DFT results

| Compound | Symmetry | System | Functional | Volume [Å³/atom] | observed |
|---|---|---|---|---|---|
| tetragonal Ni₄Cr | I4/m | - | BLYP | 11.4 | - |
| monoclinic Al₂Sc₃YN₆ | P2/m | - | vdW-DF3-opt2 | 11.1 | - |
| trigonal IrLiTe₂ | P3̄m1 | - | PBEsol | 21.1 | - |
| triclinic Bi₃InAlGa₃Sb₂ | P1 | - | HSE06 | 31.9 | - |
| tetragonal InSc₈ | I4/mmm | - | HSE06 | 24.5 | - |
| orthorhombic PtSi | Pnma | - | HSE06 | 14.9 | volume 14.95 Å³/atom (diffraction) |
| tetragonal Zn₆NbHf | P4/mmm | - | TPSS | 15.2 | - |
| AlB2-type ScB2 | P6/mmm | +1.6% biaxial strain in the (0001) plane | PBEsol | 10.1 | unstrained ScB2 (P6/mmm): volume 10.08 Å³/atom (diffraction) |